InGeS [R-3m, no. 166] by G0W0 with spin-orbit coupling → computed E_gap 1.09 eV
tetragonal MnCuAs [P4/nmm] by DFT-PBE → largest atomic magnetic moment 3.27 Bohr magnetons, μ0M 0.00 T, abs(P(EF)) 0.0 %, energy gain of the FM state over the most stable alternative spin configuration -179 meV per magnetic atom; vs expt.: MnCuAs (tetragonal Cu2Sb type, P4/nmm): ordered moment 3.6 μB (film, for Mn, 300 K, neutron diffraction)
half-Heusler TaFeSb [F-43m], temperature: 300 by Boltzmann equation in PET-MAD, on a structure that the potential relaxed and DFT didn't → MLIP-BTE ⟨κ_lat⟩ at room temperature 28.01 W/mK, κph at room temperature along the most thermally conductive direction, from the BTE using a machine learning potential (MLP) 28.01 W/mK, lattice contribution to the thermal conductivity at room temperature, minimized over direction (Boltzmann equation, ML interatomic potential) 28.01 W/mK, max-to-min anisotropy ratio of the phonon thermal conductivity at room temperature from BTE calculations with a machine-learned force field 1.00, κL,avg (300 K, isotopically pure, BTE, MLIP) 28.20 W/mK, avg. phonon linewidth/frequency (300 K, BTE, ML potential) 0.4 %; vs expt.: thermal conductivity 8.8 W/(m K) (polycrystal, 295 K, laser flash)
Sr2AsH [R-3m] by DFT (r2SCAN) → computed E_gap 1.55 eV
lithium metastannate [C2/c, no. 15] by DFT (r2SCAN) → electron band mass 0.40 m_0
BaNi2S2 [I4/mmm, no. 139] by DFT (r2SCAN) (remark: the magnetic order is undecided) → net magnetization 0.40 μ_B/atom
Zr4TiTe4 [I4/m, no. 87] by r²SCAN+rVV10 → volume per atom 24.4 Å3/atom
Mg2Cd2Ta2O9 [P-3c1, no. 165] by DFT (r2SCAN) → volume per atom 12.0 Å3/atom
Sn4O(PO4)2 [P21] by r²SCAN+rVV10 → enthalpy of formation -1.93 eV per atom
Pd2IrTe6 [P-31m, no. 162] by r²SCAN+rVV10 → width of the energy window where the principal components of Re ε differ in sign 0.00 eV, C* 3, CIELAB L* 81, CIE a* 2, b* value -2, lowest principal plasma energy 3.91 eV
Pd2Hg [I4/mmm] by DFT (r2SCAN) → enthalpy of formation -0.17 eV per atom
As4Te3S3 [P-1] by r²SCAN+rVV10 → enthalpy of formation -0.09 eV per atom